compound	space group	theory	remark	result	experiment
Mg5Se4Te	I-4m2, No. 119	PET-OMat-S (machine-learned potential)	-	elastic constant C44 19.86 GPa; Hill-averaged Poisson ratio 0.345; longitudinal sound speed in the polycrystalline material 4.301 km/s; transverse wave speed cT in a polycrystalline solid 2.092 km/s; Debye temperature (elastic) 229.4 K	-
AgCuSn2	P3m1, No. 156	MACE-MPA-0 (machine-learned potential)	-	elastic constant C44 23.14 GPa; Hill-averaged Poisson ratio 0.384; longitudinal sound speed in the polycrystalline material 3.119 km/s; transverse wave speed cT in a polycrystalline solid 1.354 km/s; Debye temperature (elastic) 163.3 K	-
Ga4Al3P3As4	R3m, No. 160	PET-MAD-S 1.6 (machine-learned potential)	-	elastic constant C44 37.91 GPa	-
L12 PdPt3	-	GGA-PBE	-	elastic constant C44 75.42 GPa; Hill-averaged Poisson ratio 0.381; longitudinal sound speed in the polycrystalline material 4.092 km/s; transverse wave speed cT in a polycrystalline solid 1.794 km/s; Debye temperature (elastic) 241.9 K	-
Rh	Fm-3m	GGA-PBEsol	-	elastic constant C44 213.1 GPa; Hill-averaged Poisson ratio 0.253; longitudinal sound speed in the polycrystalline material 6.476 km/s; transverse wave speed cT in a polycrystalline solid 3.726 km/s; Debye temperature (elastic) 517.4 K	C44 184 GPa (fcc, 300 K), Poisson's ratio 0.27, longitudinal speed of sound 6 km/s, transverse speed of sound 3.47 km/s, Debye temperature 480 K (compiled low-temperature limit)
fcc copper	-	GGA-PBEsol	-	elastic constant C44 91.67 GPa; Hill-averaged Poisson ratio 0.341; longitudinal sound speed in the polycrystalline material 5.109 km/s; transverse wave speed cT in a polycrystalline solid 2.511 km/s; Debye temperature (elastic) 373.5 K	C44 75.4 GPa (single crystal, 298 K, adiabatic), Poisson's ratio 0.34 (fcc, 293 K), longitudinal speed of sound 4700 m/s (typical value), transverse speed of sound 2.27 km/s (approximate), Debye temperature 342 K (value at absolute zero)
HgZn2STe2	P3m1, No. 156	r²SCAN	-	elastic constant C44 18.49 GPa; Hill-averaged Poisson ratio 0.328; longitudinal sound speed in the polycrystalline material 3.481 km/s; transverse wave speed cT in a polycrystalline solid 1.760 km/s; Debye temperature (elastic) 194.7 K	-
spinel cadmium aluminum selenide	-	GGA-PBE	-	elastic constant C44 42.23 GPa; Hill-averaged Poisson ratio 0.319; longitudinal sound speed in the polycrystalline material 4.489 km/s; transverse wave speed cT in a polycrystalline solid 2.313 km/s; Debye temperature (elastic) 269.0 K	-
HfFeB	P-62m, No. 189	MACE-MPA-0 (machine-learned potential)	-	elastic constant C44 142.3 GPa	-
PtNiAl4	I422	EAM (force field)	-	elastic constant C44 14.07 GPa; Hill-averaged Poisson ratio 0.437; longitudinal sound speed in the polycrystalline material 3.333 km/s; transverse wave speed cT in a polycrystalline solid 1.114 km/s; Debye temperature (elastic) 149.5 K	-
MgHg5Se3Te3	P3m1	PET-OMat-S (machine-learned potential)	-	elastic constant C44 11.00 GPa; Hill-averaged Poisson ratio 0.342; longitudinal sound speed in the polycrystalline material 2.791 km/s; transverse wave speed cT in a polycrystalline solid 1.369 km/s; Debye temperature (elastic) 142.3 K	-
AlB2-type tantalum diboride	-	PET-OMat-S (machine-learned potential)	-	elastic constant C44 223.7 GPa; Hill-averaged Poisson ratio 0.221; longitudinal sound speed in the polycrystalline material 6.781 km/s; transverse wave speed cT in a polycrystalline solid 4.058 km/s; Debye temperature (elastic) 637.7 K	Debye temperature 452 K (calorimetric, low temperature, acoustic modes only convention, low-temperature heat capacity)
In4P3As	R-3m, No. 166	MACE-MPA-0 (machine-learned potential)	-	elastic constant C44 38.33 GPa; Hill-averaged Poisson ratio 0.309; longitudinal sound speed in the polycrystalline material 4.434 km/s; transverse wave speed cT in a polycrystalline solid 2.331 km/s; Debye temperature (elastic) 278.4 K	-
CoPtPd2Ni4	P4mm, No. 99	PET-OMat-S (machine-learned potential)	-	elastic constant C44 106.6 GPa; Hill-averaged Poisson ratio 0.316; longitudinal sound speed in the polycrystalline material 4.995 km/s; transverse wave speed cT in a polycrystalline solid 2.590 km/s; Debye temperature (elastic) 370.5 K	-
InGa3Sb4	P3m1, No. 156	MACE-MPA-0 (machine-learned potential)	-	elastic constant C44 21.01 GPa	-
CaLaAlO4	I4mm, No. 107	SevenNet-l3i5 (machine-learned potential)	-	elastic constant C44 89.17 GPa; Hill-averaged Poisson ratio 0.293; longitudinal sound speed in the polycrystalline material 6.980 km/s; transverse wave speed cT in a polycrystalline solid 3.776 km/s; Debye temperature (elastic) 543.1 K	-
InGaAlP3	P3m1, No. 156	PET-OMAD-S (machine-learned potential)	-	elastic constant C44 31.29 GPa	-
AgCuAl4	P4/mmm, No. 123	SevenNet-l3i5 (machine-learned potential)	-	elastic constant C44 31.43 GPa; Hill-averaged Poisson ratio 0.357; longitudinal sound speed in the polycrystalline material 5.280 km/s; transverse wave speed cT in a polycrystalline solid 2.487 km/s; Debye temperature (elastic) 318.6 K	-
Mg6Zn2GaN	P4/mmm	PET-OMat-S (machine-learned potential)	-	elastic constant C44 6.60 GPa	-
Ge3Si	P-4m2	GFN1-xTB (tight binding)	-	elastic constant C44 43.87 GPa; Hill-averaged Poisson ratio 0.284; Vickers hardness predicted by an empirical model 5.539 GPa; longitudinal sound speed in the polycrystalline material 5.313 km/s; transverse wave speed cT in a polycrystalline solid 2.919 km/s; Debye temperature (elastic) 337.2 K	-
HfZr3S8	R-3m, No. 166	MACE-MPA-0 (machine-learned potential)	-	elastic constant C44 28.54 GPa; Hill-averaged Poisson ratio 0.217; longitudinal sound speed in the polycrystalline material 5.518 km/s; transverse wave speed cT in a polycrystalline solid 3.316 km/s; Debye temperature (elastic) 413.2 K	-
PdFe5	P-6m2, No. 187	EAM (force field)	-	elastic constant C44 34.35 GPa	-
Ti3Co3GeSi2	P-62m, No. 189	SevenNet-0 (machine-learned potential)	-	elastic constant C44 67.96 GPa; Hill-averaged Poisson ratio 0.363; longitudinal sound speed in the polycrystalline material 6.348 km/s; transverse wave speed cT in a polycrystalline solid 2.941 km/s; Debye temperature (elastic) 416.1 K	-
Mn3Zn2Tl	P4/mmm, No. 123	PET-OMat-S (machine-learned potential)	-	elastic constant C44 49.54 GPa	-
NbN	Fm-3m	GGA-PBEsol	-	elastic constant C44 81.05 GPa	C44 117 GPa (295 K, neutron scattering)
Mg3ZnSe4	P-43m, No. 215	AM05	-	elastic constant C44 25.71 GPa; Hill-averaged Poisson ratio 0.340; longitudinal sound speed in the polycrystalline material 4.539 km/s; transverse wave speed cT in a polycrystalline solid 2.237 km/s; Debye temperature (elastic) 253.2 K	-
LiCuS	F-43m, No. 216	r2SCAN+D3(BJ)	-	elastic constant C44 53.97 GPa	-
Ir3VO6	R3, No. 146	CHGNet 0.3.0 (machine-learned potential)	-	elastic constant C44 66.08 GPa; Hill-averaged Poisson ratio 0.401; longitudinal sound speed in the polycrystalline material 4.629 km/s; transverse wave speed cT in a polycrystalline solid 1.885 km/s; Debye temperature (elastic) 286.3 K	-
Ag3Al5	P4/mmm, No. 123	EAM (force field)	-	elastic constant C44 35.07 GPa; Hill-averaged Poisson ratio 0.371; longitudinal sound speed in the polycrystalline material 4.950 km/s; transverse wave speed cT in a polycrystalline solid 2.244 km/s; Debye temperature (elastic) 294.7 K	-
rock-salt zirconium mononitride	-	r²SCAN	-	elastic constant C44 124.1 GPa; Hill-averaged Poisson ratio 0.252; longitudinal sound speed in the polycrystalline material 8.093 km/s; transverse wave speed cT in a polycrystalline solid 4.662 km/s; Debye temperature (elastic) 671.9 K	C44 138 GPa (295 K, neutron scattering), Poisson's ratio 0.25, Debye temperature 515 K (calorimetric, heat capacity)
Ca3Ag3PBi2	P-6	GGA-PBEsol	doubtful	elastic constant C44 36.45 GPa; Hill-averaged Poisson ratio 0.282; longitudinal sound speed in the polycrystalline material 3.772 km/s; transverse wave speed cT in a polycrystalline solid 2.077 km/s; Debye temperature (elastic) 241.6 K	-
Al	Fm-3m	r²SCAN	-	elastic constant C44 50.10 GPa; Hill-averaged Poisson ratio 0.288; longitudinal sound speed in the polycrystalline material 7.374 km/s; transverse wave speed cT in a polycrystalline solid 4.021 km/s; Debye temperature (elastic) 531.3 K	C44 28.3 GPa (fcc, single crystal), Poisson's ratio 0.345 (293 K, isotropic aggregate), longitudinal speed of sound 6350 m/s (ultrasonic), transverse speed of sound 3.04 km/s (298 K), Debye temperature 385 K (calorimetric, Debye fit near T = 0.3 theta)